DFT results

* orthorhombic GaSI (Pmn21): r2SCAN+D3(BJ) bulk modulus B0 19 GPa
* monoclinic AlScY2O6 (P21/c), (010) surface, 11.1 Å thick film: DFT (r2SCAN) calculated lowest direct band-gap energy E_dir 4.096 eV
* hexagonal GaPt2La (P63/mmc), (11-20) surface, 10.9 Å thick film: HISS WF 3.70 eV
* trigonal Bi2CeLi3 (P-3m1): PBEsol+D3(BJ) (remark: doubtful: it includes the strain energy of another functional's geometry) ΔEf -0.65 eV/atom
* rhombohedral Ti5C3Si2 (R-3m), Ta incorporated on the Ti sublattice (Ta_{Ti}) (site 1 of 3), substituted fraction x = 1/20: DFT (LDA) (remark: doubtful: it includes the strain energy of another functional's geometry) substitution energy E_sub 0.10 eV
* orthorhombic NiCoPdIrSi2 (Pmm2): HSE12 D(E) averaged from about 0.4 eV below to about 0.4 eV above EF 0.372 states/eV per atom, mixing energy relative to IrPdNi2Si2 and IrPdCo2Si2 in the P4mm structure 174.5 meV/atom
* monoclinic Co3Sc6As2P (C2): DFT (PBEsol) mean atomic volume 16.6 Å³/atom
* tetragonal GaPt8 (I4/mmm): PET-OMat-S (machine-learned potential) lowest optical-branch frequency at the BZ center (negative for an imaginary mode) 80.30 cm^-1
* monoclinic Ga3In2P4As (Cm), (010) surface, 8.0 Å thick film: hybrid DFT (HSE06) electron affinity 3.77 eV
* tetragonal GaCuZr4 (P4/mcc): HSEsol D(E) averaged from about 0.4 eV below to about 0.4 eV above EF 0.953 states/eV per atom
* ferroelectric NbLiO3, Pd incorporated on the Nb sublattice (Pd_{Nb}), substituted fraction x = 1/8: hybrid DFT (HSE06) calculated largest gap near EF 1.753 eV, calculated ε(lowest unoccupied) − ε(highest occupied) 0.544 eV, total magnetic moment per cell 1 μB, max. atomic spin moment ms 0.241 μB [experimental value: undoped NbLiO3 (R3c): optical gap 3.78 eV]
* trigonal NiSn2F6 (P-3), 2D sheet, 2 layers thick: LDA+U harmonic average of the effective mass of holes over crystal directions 7.468 m₀, max. atomic spin moment ms 1.758 μB
* hexagonal ZnBaGe (P63/mmc), (11-20) surface, 8.8 Å thick film: DFT (r2SCAN) average nearest-neighbor distance 2.720 Å, film thickness (nucleus to nucleus) 6.938 Å, smallest interatomic separation 2.388 Å
* tetragonal CaSr4B3PN5 (P4/mmm), closely spaced dopants: BEEF-vdW D(E) averaged from about 0.4 eV below to about 0.4 eV above EF 0.284 states/eV per atom
* Ag3Au2, film, in (100) orientation,, thickness ≈ 10 Å, Cu substituted for the outermost Ag: hybrid DFT (HSE06) (remark: doubtful) WF 4.72 eV
* orthorhombic SnBePAs (I212121), Nb incorporated on the Sn sublattice (Nb_{Sn}), substituted fraction x = 1/8: DFT (PBEsol) total magnetic moment per cell 1 μB, max. atomic spin moment ms 0.518 μB
* Mg4Ta3TiN8 (R-3m): DFT (r2SCAN) D(E) averaged from about 0.4 eV below to about 0.4 eV above EF 0.271 states/eV per atom
* hexagonal AlAgO2 (P63/mmc), Li incorporated on the Ag sublattice (Li_{Ag}), substituted fraction x = 1/8: TPSSh calculated largest gap near EF 2.619 eV, calculated ε(lowest unoccupied) − ε(highest occupied) 2.619 eV [experimental value: undoped AlAgO2 (Pna21): band gap 2.95 eV (powder)]
* orthorhombic MgGeN2 (Pna21), Au incorporated on the Mg sublattice (Au_{Mg}), substituted fraction x = 1/8: DFT (r2SCAN) total magnetic moment per cell 1 μB, max. atomic spin moment ms 0.311 μB
* monoclinic HfSe3 (P21/m), Te incorporated on the Se sublattice (Te_{Se}) (site 2 of 3), substituted fraction x = 1/24: HSE06+D3(BJ) (remark: doubtful: it includes the strain energy of another functional's geometry) substitution energy E_sub 0.53 eV
* monoclinic CoSc4Sb (C2/c), (001) surface, 12.6 Å thick film: PET-OMat-S+D3(BJ) (machine-learned potential) surface energy 1.63 J m⁻²
* orthorhombic CuPt (Pmc21): DFT (r2SCAN) calculated band gap 0.00 eV
* monoclinic ordered LaP0.8Sb0.2 (C2/m), (100) surface, 12.4 Å thick film: vdW-DF-cx WF 2.55 eV
* orthorhombic CuCsFr3Br3 (Amm2): DD-r2SCANH calculated band gap 3.72 eV